DFT results

r²SCAN+rVV10 shifted to the HSE06 gap gives C32H28Cl4CuN6O2 (space group P-1) an onset of direct absorption at 1 per μm of 4.27 eV, a theoretical onset above band gap of 1.01 eV, an onset of direct absorption at 10 per μm of 4.66 eV, a direct absorption at 589 nm of 0.00 per μm and an efficiency of an ideal solar cell 0.5 μm thick by direct absorption of 0.2 %. r²SCAN+rVV10 predicts that Ni2SbSe2 (space group P63/mmc) has a permittivity at 633 nm (ε1) of 3.3 and a permittivity at 633 nm (ε2) of 20. r²SCAN predicts that PtRhMg4Si2 (space group P-6m2) has a mean Bader charge (Mg) of 1.56 e, a mean Bader charge (Rh) of -2.84 e, a mean Bader charge (Pt) of -3.08 e and a mean Bader charge (Si) of -0.15 e. r²SCAN+U+rVV10 predicts that Li3Mn2Br8 (space group C2/m) has a formation energy of -1.27 eV per atom. r²SCAN predicts that rhombohedral MoB2 has a wavelength (dip in reflectance) of 460 nm and a reflectance (dip in reflectance) of 42 %. r²SCAN predicts that Au3Ag5 (space group Cmmm) has a mean Bader basin volume (Ag) of 16.2 Å³ and a mean Bader basin volume (Au) of 19.3 Å³. r²SCAN+rVV10 gives La7Br12Cl (space group R-3) an energy above hull of 35 meV/atom, a cohesive energy of 4.47 eV/atom and a density of 4.98 g/cm³. r²SCAN predicts that In3Zn2Sc3 (space group P-62m) has a theoretical band gap of 0.00 eV. r²SCAN gives GaPdSr (space group P63/mmc) a quadrupole coupling size (Pd) of 94.1 MHz, a highest NQR line (Pd) of 28.2 MHz, a field gradient Vzz (Ga) of 10.7 ×10²¹ V/m², a field gradient's asymmetry (Ga) of 0.00, a quadrupole coupling size (Ga) of 44.1 MHz and a highest NQR line (Ga) of 22.0 MHz. r²SCAN gives Ti2PdS4 (space group C2/m) a shear modulus of 36.3 GPa, a Young's modulus of 95.7 GPa, a Poisson ratio of 0.32, a density of 4.49 g/cm³, a hydrostatic bulk modulus of 85.9 GPa and a universal anisotropy index of 1.6. r²SCAN+rVV10 predicts that PtTe2S6 (space group C2/m) has a nearest neighbours (Pt–S) of 2.36 Å and a nearest neighbours (Te–S) of 2.55 Å. r²SCAN gives Ga2Sc3 (space group P4/mbm) a volume of 20.6 Å³ per atom. In the lab, Ga2Sc3 (I4/mcm) shows a volume of 20.35 Å³/atom (diffraction).